Computed values

When wurtzite CdS in P6_3mc, #186 (+2.4% equibiaxial strain in (0001)) is calculated with PBE0@PBE, the computed Eg^dir is 2.737 eV. As measured, unstrained CdS (greenockite, P63mc) has a band gap of 2.4 eV.
When tetragonal indium gallium nitride (InGa2N3) in I-4m2, #119 (under uniaxial strain of +2% in the [001] direction, other dimensions fixed) is calculated with GGA-PBE, the computed Eg^dir is 0.394 eV.
We ran HSE03 on ScTlSe2 in R-3m and found that its computed Eg^dir is 1.660 eV.
We ran PBE0@PBE on cubic BaSnO3 (under uniaxial strain of +1% in the [111] direction, other dimensions fixed) and found that its computed Eg^dir is 3.579 eV. Measurements on unstrained BaSnO3 (cubic perovskite, Pm-3m) find a smallest direct gap of 3.1 eV (single crystal, optical transmission).